DFT results

Hf3Nb2O10 in I4/mmm, tetragonal by DFT-r2SCAN => average volume per atom 10.5 Å^3/atom
SbAsP2 in P1, triclinic, +4.5% shear, axes [010] and [100] by PBE+D3(BJ) (remark: without LO-TO splitting) => maximum zone-center phonon frequency (no LO-TO splitting) 338 cm^-1
Pd in Fm-3m, -1% biaxial strain in the (001) plane by MS2 => D(E) averaged from about 0.2 eV below to about 0.2 eV above E_F 1.906 states/eV per atom, avg. Fermi velocity v_F 3.149 10⁵ m/s
PdAl in Pm-3m, cubic, in the PdIn lattice by DFT-r2SCAN => D(E) averaged from about 0.2 eV below to about 0.2 eV above E_F 0.347 states/eV per atom, avg. Fermi velocity v_F 9.812 10⁵ m/s, isotropic shear modulus μ (Hill approximation) 23.92 GPa, Hill Young's modulus E_H 62.06 GPa, elastic tensor component C11 70.90 GPa, elastic tensor component C12 41.06 GPa
CuZnO2 in P-4m2, tetragonal by DFT (LDA) (remark: doubtful: it includes the strain energy of another functional's geometry) => formation energy from the elements -1.06 eV per atom
Hf2SnO6 in P-3m1, trigonal by DFT-r2SCAN => ρ_calc 9.826 g cm⁻³, mean NN distance 2.176 Å, unit-cell parameter a 3.540 Å, c 8.904 Å, average nearest-neighbor distance at the 8-coordinate Sn site 2.196 Å
MnVAsP in P3m1, trigonal by SevenNet-l3i5 (machine-learned potential) => average volume per atom 14.3 Å^3/atom
VWGe4 in Pmc2_1, orthorhombic by DFT-PBE => D(E) averaged from about 0.4 eV below to about 0.4 eV above E_F 0.416 states/eV per atom
GeSi2O6 in C222, orthorhombic, +1.6% (010) biaxial strain by PBEsol+D3(BJ) (remark: doubtful) => reciprocal of the direction-averaged inverse hole effective mass 3.810 m_0
ordered HfSn0.5Si0.5O4 in I-4m2, tetragonal by r²SCAN+D3(BJ)-ATM => average volume per atom 11.9 Å^3/atom
ordered GaP0.2As0.8 in I-4m2, tetragonal by LAK => formation energy from the elements -0.50 eV per atom
zinc-blende SiC by EDIP (force field) => isotropic shear modulus μ (Hill approximation) 152.1 GPa, Hill Young's modulus E_H 372.6 GPa, E − E(P63mc) 0.00 meV per atom, isotropic Poisson ratio (VRH) 0.225, empirically predicted hardness H_V 22.96 GPa, v_L (polycrystal) 11.56 km s⁻¹; vs measured: shear modulus 192 GPa (zinc blende (3C, beta), quoted earlier experiment), Young's modulus 440 GPa (polycrystal, CVD, over 99.99% dense), Poisson's ratio 0.16 (beta, ceramic, sintered, about 93% dense), Vickers hardness 23 GPa (load 2 N), longitudinal speed of sound 11.2 km/s (cubic)
Sc3SbSe3Te3 in Cm, monoclinic by DFT-PBEsol => average volume per atom 26.9 Å^3/atom
SnSSe, nanosheet, in the TiSSe lattice by DFT-r2SCAN (remark: doubtful) => EA 4.45 eV
ordered Na1.5Li1.5Sb in P3m1, trigonal by PET-MAD-S 1.6 (machine-learned potential) => isotropic shear modulus μ (Hill approximation) 10.70 GPa, Hill Young's modulus E_H 27.45 GPa, elastic tensor component C11 41.06 GPa, elastic tensor component C12 22.78 GPa, elastic tensor component C13 1.60 GPa, elastic tensor component C33 55.87 GPa
SrPbNb2O6 in P4/mmm, tetragonal by DFT-PBE => ρ_calc 7.091 g cm⁻³, mean NN distance 2.197 Å, unit-cell parameter a 4.066 Å, c 8.166 Å, average nearest-neighbor distance at the 6-coordinate Nb site 2.036 Å
RuIr in R-3m, rhombohedral by DFT (LDA) => average volume per atom 13.5 Å^3/atom
Nb3MoSi8 in P2/m, monoclinic by DFT-PBE => average volume per atom 14.5 Å^3/atom
HfTi4V2N7 in R3m, rhombohedral by DFT-PBEsol => D(E) averaged from about 0.4 eV below to about 0.4 eV above E_F 0.531 states/eV per atom
cubic perovskite LaAlO3, +2% equibiaxial strain in (111), other strain components zero by DFT-r2SCAN => lowest zone-center optical phonon frequency (negative if imaginary) 117.6 cm^-1
Ga3PAs2 in I-4m2, tetragonal by PET-OMAD-S (machine-learned potential) => isotropic shear modulus μ (Hill approximation) 38.46 GPa, Hill Young's modulus E_H 97.17 GPa, elastic tensor component C11 128.7 GPa, elastic tensor component C12 25.99 GPa, elastic tensor component C13 51.01 GPa, elastic tensor component C33 102.2 GPa
Li3Ru3PdO8 in R-3m, on the lattice of Li3Fe3PdO8 by DFT-PBEsol => spin polarisation in the vicinity of the Fermi level -51.45 %, maximum site-projected spin moment 0.703 μB
ordered HgS0.6Se0.2Te0.2 in Imm2, orthorhombic, at 8 GPa by PET-OMat-S+D3(BJ) (machine-learned potential) => average volume per atom 25.2 Å^3/atom
Cr3Fe3Ge2 in P-6m2 by DFT (LDA) => D(E) averaged from about 0.2 eV below to about 0.2 eV above E_F 1.066 states/eV per atom, spin polarisation in the vicinity of the Fermi level -11.95 %, maximum site-projected spin moment 1.764 μB